According to WC, Pt (110) (space group I4/mmm) (thickness t = 21.3 Å) has a computed energy band gap of 0.0 eV. Experiment gives bulk Pt (Fm-3m) a band gap of 0 eV (a metal, no gap).

According to HISS, RhCo (10-10) (space group P-3m1) (thickness t = 11.3 Å) has a computed energy band gap of 0.0 eV.

According to AM05, NaCuBrI (11-20) (space group P3m1) (thickness t = 6.5 Å) has a computed energy band gap of 2.6 eV.

At the EV93 level, the (11-20) surface of YScCSe (space group R3m) (8.9 Å film) shows a computed energy band gap of 0.7 eV.

At the DFT (LDA) level, a (11-20) film of YAu2In (about 9 Å thick (on the ordered crystal's own axes)) shows a computed energy band gap of 0.0 eV.

According to hybrid DFT (HSE06), a thin film exposing the (110) face of CsSnS3 (thickness ≈ 7 Å, Te substituted for the outermost S) has a computed energy band gap of 2.5 eV.

At the HISS+SOC level, CuInTe2 (space group Pmn21) shows a computed energy band gap of 0.5 eV. Measurements on CuInTe2 (chalcopyrite, I-42d) find a band gap of 0.95 eV (298 K).

According to hybrid DFT (HSE06), ordered Ga0.25Al0.75P0.75As0.25 (11-20) (space group P3m1) (thickness t = 7.8 Å) has a computed energy band gap of 2.5 eV.

At the hybrid DFT (HSE06) level, MgZn2S2Se (space group Imm2) shows a computed energy band gap of 3.2 eV.

According to DFT (PBEsol), BaCa2Au2 (110) (space group Cmc2_1) (thickness t = 8.3 Å) has a computed energy band gap of 0.0 eV.

At the r²SCAN+rVV10 level, a freestanding sheet of ordered W0.5Mo0.5S1.5Se0.5 (space group Pmn2_1) (1L) shows a computed energy band gap of 1.9 eV.

According to HISS, NiSn2 (010) (space group Pnma) (thickness t = 4.0 Å) has a computed energy band gap of 0.0 eV.

According to hybrid DFT (HSE06), a thin film exposing the (111) face of SrTl3 (thickness ≈ 8 Å, Ba substituted for the outermost Sr) has a computed energy band gap of 0.0 eV.

According to HISS, trigonal BiF3 (0001) (thickness t = 7.2 Å) has a computed energy band gap of 6.8 eV.

At the DFT (LDA) level, ZrTi2Ni9 (0001) (space group R-3m) (thickness t = 18.7 Å) shows a computed energy band gap of 0.0 eV.

According to LAK, Ca2CuAgTe2F2 (space group P-4m2) has a computed energy band gap of 2.2 eV.

At the hybrid DFT (HSE06) level, ScZr4Ru5 (110) (space group P4/mmm) (thickness t = 9.1 Å) shows a computed energy band gap of 0.0 eV.

According to r²SCAN0, La3BiIn4O12 (space group Pm) has a computed energy band gap of 5.3 eV.

At the r²SCAN+SOC level, La3Zn2Sn2 (space group Immm) shows a computed energy band gap of 0.0 eV.

At the DFT (r2SCAN) level, Pt6Ni5Al (space group C2/m) shows a computed energy band gap of 0.0 eV.

At the HSE12+SOC level, a thin film exposing the (0001) face of MgAg3In3 (about 11 Å thick, orientation given in the ordered crystal's axes, with zinc in place of the outermost indium) shows a computed energy band gap of 0.0 eV.

At the DFT (PBEsol) level, Ca3Rh (010) (space group Pnma) (thickness t = 9.3 Å) shows a computed energy band gap of 0.0 eV.

According to DFT (LDA), the (100) surface of Ta2AlO6 (space group P42/mnm) (7.0 Å film) has a computed energy band gap of 0.0 eV.

According to hybrid DFT (HSE06), the (100) surface of Ta3NbV (space group C2/m) (6.6 Å film) has a computed energy band gap of 0.0 eV.

According to DFT (PBEsol), ordered Cd0.5Hg0.5S0.25Se0.75 (space group Amm2) has a computed energy band gap of 0.0 eV.

According to DFT (PBEsol), Zr2TaSiC4 (space group P3m1) has a computed energy band gap of 0.0 eV.

At the r²SCAN+SOC level, the (010) surface of Ca3Sc2HfAs6 (space group C2/m) (5.9 Å film) shows a computed energy band gap of 0.0 eV.

According to DFT (PBEsol), In3AlNP3 (space group Cm) has a computed energy band gap of 0.0 eV.

According to GAM, Sr5TaSb3O15 (space group P3m1) has a computed energy band gap of 1.5 eV.

According to hybrid DFT (HSE06), WGeAs (110) (space group C2/m) (thickness t = 12.1 Å) has a computed energy band gap of 0.0 eV.

At the DFT (PBEsol) level, YO (11-20) (space group R-3m) (thickness t = 10.7 Å) shows a computed energy band gap of 0.0 eV.

According to r²SCAN+D3(BJ), a sheet of HfSe2 (space group R-3m) (4 layers) has a computed energy band gap of 0.8 eV. As measured, bulk HfSe2 (CdI2-type layered hexagonal, P-3m1) has a band gap of 1.22 eV (single crystal, 300 K, optical absorption).